Q: What does HSE06 hybrid DFT give for the ordered In₀.₂Al₀.₈P₀.₆Sb₀.₄(112̄0) surface (R3m, #160) (8.2 Å thick layer)?
A: The calculated E_g is 1.54 eV.

Q: What does GGA-PBEsol give for a neutral Cu vacancy (site 2 of 4) in Cu9Zn2Ge (P4/mmm) (48-atom cell, from the pure elements) (remark: doubtful: the cell may not be fully relaxed)?
A: The defect formation energy is 1.00 eV.

Task: estimate the AM05 result for Ga substituting for Au (next to 9 Au and 3 Sn) in Au5Sn (R32) (1 in 20) (remark: doubtful: it includes the strain energy of another functional's geometry).
Answer: substitutional energy -0.14 eV

Q: What does HSE06 hybrid DFT give for KRhTe₂ (R3̄m, #166)?
A: The calculated maximum gap around the Fermi energy is 0.980 eV and the calculated ε(lowest unoccupied) − ε(highest occupied) is 0.980 eV.

Q: What does BEEF-vdW give for a neutral In-site vacancy (site 2 of 3) in CoIn₆ (P4/mmm, #123) (28-site supercell)?
A: The electronic DOS in a window of about ±0.4 eV centered on the Fermi energy is 0.623 states/eV per atom.

Task: estimate the rVV10 result for a neutral S-site vacancy (site 1 of 7) in NbW₃S₇Te (P3m1, #156) (36-site supercell).
Answer: electronic DOS in a window of about ±0.4 eV centered on the Fermi energy 0.271 states/eV per atom

Task: estimate the HSE06 hybrid DFT result for a Rb atom occupying a Ba lattice site (site 1 of 2) in Ba₂PtCu (R3m, #160) (on 1 of 14 sublattice sites).
Answer: substitutional energy 1.05 eV

Q: What does r2SCAN meta-GGA give for Mg₂AgGaSe₄ (I4̄2m, #121)?
A: The median energy of optical excitations is 6.066 eV.

Task: estimate the HSEsol result for the MgHgZnS₃(010) surface (Imm2, #44) (4.0 Å thick layer).
Answer: calculated E_g 2.95 eV

Q: What does rev-vdW-DF2 give for the ScRh₄(110) surface (I4/m, #87) (4.3 Å thick layer)?
A: The electronic DOS in a window of about ±0.2 eV centered on the Fermi energy is 1.575 states/eV per atom.

Task: estimate the MS1 result for a neutral Sc-site vacancy (site 1 of 3) in Sc₅Te₈ (C2/m, #12) (26-atom host supercell, Sc-rich regime) (remark: doubtful: it includes the strain energy of another functional's geometry).
Answer: defect formation energy 5.09 eV

Task: estimate the PBEsol+U result for N substituting for O in rock-salt ZnO (Fm-3m) (25% N) (remark: doubtful).
Answer: cell spin magnetic moment 0.365 μB and maximum local spin moment 0.170 μB

Task: estimate the r2SCAN+D3(BJ) result for a Te atom occupying a S lattice site (site 4 of 6) in ordered SnS₁.₅Se₀.₅ (P3m1, #156) (on 1 of 18 sublattice sites).
Answer: unit-cell parameter a 3.719 Å, c lattice constant 24.34 Å, average distance from the dopant site to its 3 nearest neighbors 2.866 Å and relative change in volume per atom 2.056 %

Q: What does GGA-PBEsol give for Sb substituting for Te in Cu3NiTe4 (P-43m) (1 in 16)?
A: The electronic DOS in a window of about ±0.4 eV centered on the Fermi energy is 0.671 states/eV per atom.

Q: What does optB88-vdW+U give for CaNi2RuO6 (R3) (remark: doubtful)?
A: The electronic DOS in a window of about ±0.4 eV centered on the Fermi energy is 0.548 states/eV per atom, the degree of spin polarisation around E_F is -29.38 % and the maximum local spin moment is 1.604 μB.

Q: What does HSE06 hybrid DFT give for a neutral Zr self-interstitial in Zr₅In₃ (P6₃/mcm, #193) (32-atom host supercell, Zr-rich regime) (remark: doubtful: it includes the strain energy of another functional's geometry)?
A: The defect formation energy is 1.72 eV.

Task: estimate the PET-OMat-S (machine-learned potential) result for VCo₃ (R3̄m, #166).
Answer: atomic volume 10.9 A^3/atom
In experiments on VCo3 (P6/mmm), the volume is 11.21 Å³/atom (diffraction).

Task: estimate the HSE06 hybrid DFT result for a slab cut parallel to the (010) plane of LaIrAl (≈8-Å-thick layer with the outermost Al substituted by Ga, indices in the ordered crystal's lattice basis).
Answer: work function 2.96 eV

Q: What does r2SCAN meta-GGA give for a neutral Sr-site vacancy in Sr₂ZrAlO₆ (Fm3̄m, #225) (supercell size: 30 atoms, reference: pure elements)?
A: The defect formation energy is 9.90 eV.

Q: What does HSE06 hybrid DFT give for Ba2PbNb2O8 (R-3m)?
A: The density is 5.930 g cm⁻³, the average nearest-neighbor distance is 1.999 Å, the unit-cell parameter a is 6.081 Å, the c lattice constant is 20.87 Å, the average distance d_avg from Ba to the 4 nearest atoms is 2.655 Å and the average distance d_avg from Pb to the 4 nearest atoms is 2.692 Å.

Q: What does r2SCAN+SOC give for Hf₄CuZn₃ (P4/mmm, #123)?
A: The electronic DOS in a window of about ±0.4 eV centered on the Fermi energy is 0.685 states/eV per atom.

Task: estimate the HISS+SOC result for the Zr₂TiO₆(100) surface (P4₂/mnm, #136) (9.5 Å thick layer).
Answer: electron affinity χ 3.80 eV

Q: What does WC give for BaAuGa₂ (Cmcm, #63) (remark: doubtful: it includes the strain energy of another functional's geometry)?
A: The E_form is -0.57 eV/atom.

Q: What does HSE06 hybrid DFT give for Fe substituting for As in Cu3AsS4 (P-43m) (1 in 4)?
A: The electronic DOS in a window of about ±0.4 eV centered on the Fermi energy is 0.301 states/eV per atom, the degree of spin polarisation around E_F is 39.16 %, the cell spin magnetic moment is 3.013 μB and the maximum local spin moment is 3.778 μB.